DFT results

When the (110) Bi1 Co1 Ti1 surface [F-43m] (10.5 Å thick film) is calculated with DFT (LDA), the electron affinity χ is 4.25 eV.
We ran DFT-PBEsol on Cu<sub>Pt</sub> (next to 4 Ge, 4 Pt and 2 Si) in Ge1 Pt2 Si1 [Pmc2<sub>1</sub>] (sublattice concentration 1/16) and found that its density of electronic states g(E) within roughly 0.4 eV on either side of the Fermi level is 0.274 states/eV per atom.
We ran PET-OMat-S (machine-learned potential) on Hg1 Mn1 Te2 [R3m] (remark: not the ground state) and found that its K<sub>0</sub> is 35 GPa.
We ran DFT-PBE on a sheet of WMoTe4 [Pmn21] (2 layers) and found that its density of electronic states g(E) within roughly 0.2 eV on either side of the Fermi level is 0.220 states/eV per atom.
We ran DFT (LDA) on a sheet of BiSc3Se2Te2S2 (remark: doubtful) and found that its electron affinity χ is 5.27 eV.
We ran PET-OMAD-S (machine-learned potential) on Sn3C2Ge [P3m1] and found that its volume is 19.4 Å^3/atom.
We ran rev-vdW-DF2 on a neutral Se vacancy (site 6 of 6) in WMoSe3Te [P3m1] (36-atom cell) and found that its mean radial displacement of the defect's first coordination shell (positive outward) is -0.081 angstrom and its largest displacement magnitude among host-lattice atoms is 0.086 angstrom.
When Sb<sub>Mo</sub> (next to 6 Se) in Mo2 S1 Se3 [P3m1] (sublattice concentration 1/8) is calculated with PBE+D3(BJ), the ΔE<sub>sub</sub> is 4.93 eV.
We ran DFT-r2SCAN on neutral H<sub>i</sub> in B2 ruthenium aluminide [Pm-3m] (simulation box of 32 atoms) and found that its largest displacement magnitude among host-lattice atoms is 0.113 angstrom.
We ran SevenNet-l3i5 (machine-learned potential) on the (101) Ba3 In2 O6 surface [I4/mmm] (4.1 Å thick film) and found that its E<sub>surf</sub> is 0.59 J/m^2.
We ran DFT-PBEsol on Al2In2Sb3N [Cmm2] and found that its volume is 25.9 Å^3/atom.
When the (110) surface of Li4BaP2 [I41/amd] (6.6 Å film) is calculated with PET-MAD-S 1.6 (machine-learned potential), the E<sub>surf</sub> is 0.70 J/m^2.
We ran MACE-MPA-0 (machine-learned potential) on Zn<sub>Al</sub> in B2 AlRh (sublattice concentration 1/16) and found that its ΔE<sub>sub</sub> is 1.00 eV.
We ran DFT-r2SCAN on Cd<sub>Al</sub> in Al1 As1 Ga1 Sb1 [P3m1] (sublattice concentration 1/9) (remark: doubtful) and found that its total spin moment per cell is 0.250 μ_B and its largest local spin magnetic moment μ<sub>spin</sub> is 0.023 μ_B.
When Bi2 S3 Sb2 Se2 Te1 [Pm] is calculated with PBE+D3(BJ), the mixing energy relative to Bi<sub>2</sub>Sb<sub>2</sub>S<sub>3</sub>Se<sub>3</sub> and Bi<sub>2</sub>Sb<sub>2</sub>S<sub>3</sub>Te<sub>3</sub> in the Cm structure is 13.81 meV per atom.
When neutral Si<sub>i</sub> in hexagonal diamond silicon (simulation box of 36 atoms) is calculated with GFN1-xTB (tight binding), the calculated largest gap near E<sub>F</sub> is 0.322 eV and the calculated electronic gap between occupied and empty levels is 0.000 eV. When undoped Si (4-layer polytype, P63/mmc) is measured, the band gap is 1.2 eV (optical transmission).
When In2GaAlSb4 [Cm] is calculated with DFT (LDA), the mixing energy relative to Ga<sub>3</sub>AlSb<sub>4</sub> and In<sub>3</sub>AlSb<sub>4</sub> in the Cm structure is 3.667 meV per atom.
When a (111) surface slab of indium (~9 Å thick, outermost In replaced by Ag) is calculated with DFT-PBE, the density of electronic states g(E) within roughly 0.2 eV on either side of the Fermi level is 0.360 states/eV per atom.
We ran MACE-MPA-0 (machine-learned potential) on O4 Pt1 Ru1 [Cmmm] (remark: without LO-TO splitting) and found that its highest-frequency Γ mode without LO–TO splitting is 581 cm⁻¹.
We ran DFT (LDA) on Ag1 Cd1 In2 Mg12 [I4/mmm] (remark: doubtful: it includes the strain energy of another functional's geometry) and found that its mixing energy relative to Mg<sub>6</sub>AgIn and Mg<sub>6</sub>CdIn in the P4/mmm structure is 0.912 meV per atom.
We ran PBE+D3(BJ) on a nanosheet of Sb2 Se2 Te1 [R3m] (1 monolayer) and found that its hole effective mass m<sub>h</sub>* harmonically averaged over directions is 0.244 mₑ.
When Ca4 Se1 Te3 [Pm-3m] is calculated with DFT (LDA), the volume is 28.9 Å^3/atom.
We ran DFT-PBEsol on the (100) Pd1 Pt1 W1 surface [Imm2] (6.9 Å thick film) and found that its average nearest-neighbor distance is 2.620 angstrom, its film thickness measured between the outermost atomic centers is 5.500 angstrom and its minimum atomic pair distance r<sub>min</sub> is 2.528 angstrom.
When Mo1 Se2 Te2 W1 [Pm] is calculated with optB88-vdW, the calculated band gap E<sub>g</sub> is 0.78 eV.